Computed values

When Ce2Ir5B2 (R-3m) is calculated with r²SCAN (remark: the magnetic order is undecided), the magnetic moment is 0.10 μB/atom. When Gd2NCl2 (P-3m1) is calculated with r²SCAN+rVV10 (remark: the magnetic order is undecided), the largest atomic moment is 7.00 μB, the magnetisation is 1.60 T, the size of the spin polarisation at Fermi level is 13 % and the lead of parallel spins over the best other order is 0.0 meV per magnetic atom. When YC7I2 (C2/m) is calculated with r²SCAN+rVV10, the volume is 17.3 Å³/atom. We ran r²SCAN+U+rVV10 on MnWBr4 (P1) and found that its largest atomic moment is 4.46 μB, its magnetisation is 0.00 T and its lead of parallel spins over the best other order is -262.2 meV per magnetic atom. When BaAlBO4 (I-4) is calculated with r²SCAN, the volume is 13.7 Å³/atom. We ran HSE on Na2PdPtH6 (Fm-3m) and found that its volume is 9.5 Å³/atom. When Na2Tl4SCl4 (P4/mnc) is calculated with DD-r²SCANH with spin-orbit coupling, the excess of the least direct gap over the band gap by DD-r2SCANH is 0.00 eV. When Bi7O5F11 (C2) is calculated with r²SCAN+rVV10, the volume is 14.6 Å³/atom. Experiment gives it a volume of 14.85 Å³/atom (293 K, diffraction). We ran r²SCAN+rVV10 on CsLaTe2Cl (P-3m1) and found that its magnetic moment is 0.00 μB/atom. We ran PBEsol, Reuss's bound at 300 K on Sc2FeRh4SiB2 (P4/mbm) and found that its Reuss bulk modulus at 300 K by PBEsol is 222.6 GPa. When IrTeBr (C2/m) is calculated with optB86b-vdW, the computed band gap is 0.55 eV. When CsTlY2Se4 (P2/m) is calculated with r²SCAN+rVV10, the formation energy is -1.81 eV/atom. We ran r²SCAN+U on sodium ferrite (C2) and found that its largest atomic moment is 3.70 μB, its magnetisation is 0.00 T and its lead of parallel spins over the best other order is -298 meV per magnetic atom. As measured, NaFeO2 (R-3m) has a saturation moment per atom of 1.25 μB (in a saturating field, pulsed-field magnetization to 25 T). As measured, NaFeO2 (β, Pna21) has an ordered moment of 4.2 μB (for Fe, 290 K). When MnIn2GaO6 (R3m) is calculated with r²SCAN, the lead of parallel spins over the best other order is -74 meV per magnetic atom. We ran r²SCAN+D4 on Ge2Te (P-3m1) and found that its volume is 26.4 Å³/atom. We ran GGA-PBE on Ti6BiSb (Pmna) and found that its density is 7.02 g/cm³, its energy above competing phases is 11 meV/atom, its cohesive energy is 4.87 eV/atom and its states at Fermi level is 1.76 per eV per atom. When calcium carbonate (R32) is calculated with GGA-PBE, the magnetic moment is 0.00 μB/atom. We ran r²SCAN on V3Re2Os2Al (R-3m) and found that its density is 14.17 g/cm³, its energy above competing phases is 15 meV/atom, its cohesive energy is 6.61 eV/atom and its states at Fermi level is 0.28 per eV per atom. When Mg3BeSe4 (I-42m) is calculated with HSE, the formation energy is -1.26 eV/atom. When CuPa2O6 (P21/c) is calculated with r²SCAN (remark: the magnetic order is undecided), the magnetic moment is 0.11 μB/atom. When Na2Pd(SeO4)2 (P-1) is calculated with the RPA on the volume (on PBEsol's orbitals), the volume by the RPA is 14.87 Å³ per atom. In the lab, Na2Pd(SeO4)2 (P-1) shows a volume of 14.77 Å³/atom (193 K, diffraction). We ran constrained RPA (on r²SCAN's bands without spin) on BaCo2(PO4)2·H2O (C2) (bands: r2scan) and found that its repulsion U in the frontier d bands by constrained RPA is 6.2 eV, its Hund's coupling J in the frontier d bands by constrained RPA is 0.60 eV, its ratio U/W of the frontier d bands by constrained RPA is 2.72 and its ratio of the cost of moving an electron between two ions to its orbitals' spread by hopping is 9.08. We ran the RPA on formation and cohesion (on PBEsol's orbitals) on Pd2AuHg (Fm-3m) and found that its cohesive energy by the RPA is 2.88 eV per atom and its formation energy by the RPA is -0.22 eV per atom. We ran GGA-PBE on lithium tetrafluoroberyllate (Fd-3m) and found that its formation energy is -3.06 eV/atom. In the lab, Li2BeF4 (hexagonal, R-3) shows a formation enthalpy of -2272.7 kJ/mol (298 K).